formula	symmetry	case	lab value	theory	remark	calculated band gap [eV]
BiAu4Pd4	I4/mmm	(100) face, 8.7 Å slab	-	vdW-DF-C09	-	0.00
Ba3NF3	P21/m	(010) face, 8.0 Å slab	-	DFT (LDA)	-	1.16
Ag3Pt2Pd3	Amm2	-	-	HISS	-	0.00
Mo3Ti3Ge2Si	P-62m	(10-10) face, 18.1 Å slab	-	DFT-HSE06	-	0.00
TaCr2MnO8	-	(010)-oriented film, thickness t ≈ 10 Å (ordered-cell indices)	-	DFT-HSE06	not the ground state	0.00
Ga2Pd2La	P4/nmm	(100) face, 8.8 Å slab	-	DFT-PBEsol	-	0.00
BaCuAs	P213	(001) surface, 6.6 Å film	-	HSEsol	-	1.25
Li2Cu2TiS4	I-42m	-	-	DFT-HSE06	-	2.72
RaS2	C2/c	(010) face, 4.8 Å slab	-	HSE12s	-	2.96
PbS	P21/m	(010) surface, 4.0 Å film	PbS (phase not stated): band gap 0.4 eV (298 K, depends on assumed effective masses, p-n junction measurements)	DFT-HSE06	-	2.27
Li2SiSe2S	Cmc21	-	-	PBE0-1/3	-	4.59
Zn8Cr	I4/mmm	-	-	MGGAC	-	0.00
Pt7Mg3	C2/m	(100) face, 20.8 Å slab	-	HISS	-	0.00
KTe	P63/mmc	(11-20) surface, 13.9 Å film	-	HSE12	-	1.77
Bi4Sn2In5	P2/m	(001) face, 11.0 Å slab	-	DFT-HSE06	-	0.00
double perovskite CrCa2SbO6	-	-	-	HSE12s	-	4.48
Ga2Al2NPAs2	C2	-	-	DFT-HSE06	-	1.23
SnMg2SrSi	I4mm	(100) face, 6.9 Å slab	-	DFT-r2SCAN	-	0.00
BaMnAs2O8	C2/m	(100) surface, 8.1 Å film	-	HISS	not the ground state	2.74
ZnLaAsN	R3m	(11-20) face, 4.0 Å slab	-	DFT-HSE06	-	0.00
Sr2ScAgTe4	P2/m	-	-	evGW0@r²SCAN	-	1.56
AlGa2As3	C2	(100) face, 18.0 Å slab	-	vdW-DF3-opt2	-	0.93
Hf6P3SeS5	Cm	-	-	rev-vdW-DF2	-	0.00
Bi2BaO6	P-31m	-	band gap 2.6 eV (powder, 295 K, diffuse reflectance)	vdW-DF	-	1.44
SnPbCa2O6	P21/c	(010) face, 11.6 Å slab	-	DFT-HSE06	-	2.38
Ta3MnRu2	P4/mmm	(110) surface, 4.3 Å film	-	DFT-PBEsol	-	0.00
SnGe5	P21/m	(010) face, slab thickness 8.2 Å, H-passivated	-	DFT-HSE06	-	1.46
MnW3V4	P4/mmm	(110) face, 8.5 Å slab	-	DFT-PBEsol	-	0.00
ordered Ta0.5Nb2.5W	I4/mmm	(100) face, 9.1 Å slab	-	DFT-HSE06	-	0.00
ordered Mg0.5Cd0.5S	Cm	-	-	DFT-HSE06	-	3.21
TaZr3Se8	C2/m	-	-	HSE06+D3(BJ)	-	0.00
PdMn2Sc3Ge3	Amm2	(010) face, 5.6 Å slab	-	HSE03	not the ground state	0.00